Computed values

Experiment gives Si0.75Ge0.25 (diamond-type random alloy, Fd-3m) a highest zone-centre phonon of 502 cm⁻¹ (film, 300 K, Raman scattering). With DFT (PBEsol), we obtain for GeSi3 [P2/m, no. 10] (+1.6% (001) biaxial strain) (remark: without LO-TO splitting) a highest zone-center phonon frequency of 485 cm-1.
Calculations on PtMoTi2Si4 [Pm, no. 6] with PET-MAD-S 1.6 (machine-learned potential) (remark: without LO-TO splitting) yield a highest zone-center phonon frequency of 441 cm-1.
With DFT (r2SCAN), we obtain for AlInSb2 [P3m1, no. 156] (remark: without LO-TO splitting) a highest zone-center phonon frequency of 309 cm-1.
Calculations on NaCs5Se3 [P-62m, no. 189] with DFT (PBEsol) (remark: without LO-TO splitting) yield a highest zone-center phonon frequency of 226 cm-1.
With DFT (r2SCAN), we obtain for AlAuSe2 [P-3m1, no. 164] (remark: without LO-TO splitting) a highest zone-center phonon frequency of 321 cm-1.
In the lab, GeO2 (rutile-type, P42/mnm) shows a highest zone-centre phonon of 873 cm⁻¹ (300 K, micro-Raman spectroscopy). Calculations on GeO2 [C222_1, no. 20] with DFT (PBE) (remark: without LO-TO splitting) yield a highest zone-center phonon frequency of 978 cm-1.
When GaP (F-43m) is measured, the highest zone-centre phonon is 367.3 cm⁻¹ (zinc blende, 300 K, Raman scattering). With DFT (PBEsol), we obtain for zinc-blende GaP [F-43m] (remark: without LO-TO splitting) a highest zone-center phonon frequency of 357 cm-1.
With DFT (LDA), we obtain for Ge2Sn [P-3m1, no. 164] (remark: without LO-TO splitting) a highest zone-center phonon frequency of 261 cm-1.
With DFT (PBE), we obtain for MgSiNi3 [Pm-3m, no. 221] (remark: without LO-TO splitting) a highest zone-center phonon frequency of 524 cm-1.
Measurements on unstrained TiZrO4 (alloy, Pbcn) find a highest zone-centre phonon of 799 cm⁻¹ (Raman spectroscopy). With DFT (PBE), we obtain for TiZrO4 [Cmmm, no. 65] (under biaxial strain of +1.6% in the (100) plane, other dimensions fixed) (remark: without LO-TO splitting) a highest zone-center phonon frequency of 730 cm-1.
Calculations on NbTaLi2O6 [C2, no. 5] with DFT (LDA) (remark: without LO-TO splitting) yield a highest zone-center phonon frequency of 775 cm-1.
Calculations on IrSi2 [Fm-3m, no. 225] (-2.4% [001] uniaxial strain) with DFT (PBEsol) (remark: without LO-TO splitting) yield a highest zone-center phonon frequency of 329 cm-1.